Simulation summary

In the lab, VNi2Ga (Fm-3m) shows a = 5.806 Å (diffraction). DFT-r2SCAN gives cubic VNi2Ga (Fm-3m, cubic) a cell parameter a of 5.744 angstrom, a ρ_calc of 8.345 g/cm^3, an average distance from each atom to its closest neighbor of 2.487 angstrom and an avg. distance from Ni to its 8 NNs of 2.487 angstrom.